Computed values

NbIr3 (Pm-3m) by MACE-MPA-0 (machine-learned potential) → volume per atom 15 A^3/atom [experiment: volume = 14.75 Å³/atom (diffraction)]
antimony trioxide (Sb2O3) (Fdd2, No. 43) by r2SCAN → calculated density 4.370 g/cm^3, nearest-neighbor distance averaged over all atoms 1.958 Å, a-axis length 9.171 Å, cell length b 19.99 Å, cell parameter along the c axis 4.834 Å, mean distance d_avg of the 4 nearest atoms from the Sb site 2.333 Å [experiment: Sb2O3 (valentinite, Pccn): density = 5.8 g/cm³]
Ag1 Al2 Cu1 (P4mm, No. 99) by rev-vdW-DF2 → volume per atom 15 A^3/atom
cubic ruthenium diselenide by PBE+rVV10L → volume per atom 18 A^3/atom [experiment: volume = 17.41 Å³/atom (diffraction)]
zirconium cobalt hydride (ZrCoH3) (Cmcm, No. 63) by PBE → net magnetic moment μ 0.1 Bohr magnetons per atom
Br1 Cu3 I2 (Cc, No. 9) by PBE → volume per atom 27 A^3/atom
TaNbO5 (Pm), at 4 GPa by LDA → volume change -1.899 %
zinc silicon nitride (ZnSiN2) (R3m, No. 160) by r2SCAN → volume per atom 10 A^3/atom
Bi1 Sb1 Se1 Te2, isolated sheet, uniaxial strain ε_yy = +4.5%, y in-plane and ⊥ shortest lattice vector by GLLB-SC → orientationally averaged effective hole mass (harmonic average) 0.455 mₑ
Li1 Mg1 Pd1 Sn1 (F-43m, No. 216) by PBE → stiffness matrix element C44 63.59 GPa, polycrystalline Poisson's ratio ν (Hill average) 0.284, longitudinal acoustic velocity (polycrystalline average) 4.541 km/s, shear sound speed (polycrystalline) 2.495 km/s, θ_D from elastic constants 318.8 K
Ga2 N1 P1 (P3m1, No. 156), (0001) plane strained biaxially by -3% by r²SCAN+rVV10 (remark: doubtful: it includes the strain energy of another functional's geometry) → E(ε) − E(0) 3.454 meV/atom
ordered Na0.5Li0.5NbO3 (R3, No. 146), P = 6 GPa by PBE0@PBE → calculated energy band gap 5.8 eV
Br6 Pb1 Zr1, isolated sheet, -3% in-plane biaxial strain by HSE06@PBE → ionisation energy 7.4 eV
Ga1 Ge1 Pd4 (P-6m2, No. 187) by PBEsol → volume per atom 14 A^3/atom
zirconium nitride (ZrN) (P6_3/mmc, No. 194) by PET-MAD-S 1.6 (machine-learned potential) → volume per atom 12 A^3/atom [experiment: ZrN (Fm-3m): volume = 11.99 Å³/atom (diffraction)]
GeSb2SeTe3, sheet, +1.2% biaxial strain in its plane by PBEsol → E(ε) − E(0) 1.949 meV/atom, avg. in-plane σ_2D (tension > 0) 1.395 N/m
gallium(II) sulfide (GaS), isolated sheet, -1.6% uniaxial strain along the shortest lattice vector by PW91 → ionisation energy 6.3 eV
Al1 O6 V3 (R3, No. 146) by PBE → volume per atom 10 A^3/atom
Be1 Cd1 Se1 Te1 (R3m, No. 160) by PBE → formation energy from the elements -0.2 eV/atom
lithium tetrafluoroaluminate (LiAlF4) (P-43m, No. 215) by PBEsol → bulk modulus B 48 GPa
Cu3AgBr4 (P-43m) by GFN1-xTB (tight binding) → orientationally averaged effective hole mass (harmonic average) 2.315 mₑ, G_VRH 9.04 GPa, E_Hill 25.49 GPa, stiffness matrix element C11 55.56 GPa, stiffness matrix element C12 43.53 GPa
ordered ZnSe0.4Te0.6 (Cm, No. 8) by PBEsol → average electron effective mass 0.08 mₑ
Ni2 P4 Tm4 Zr5 (P4/mbm, No. 127) by PBE → formation energy from the elements -0.9 eV/atom
ordered Hf0.25Ti0.75O2 (Cm, No. 8) by PBE0 → calculated smallest valence-to-conduction band gap at the same k-point 4.918 eV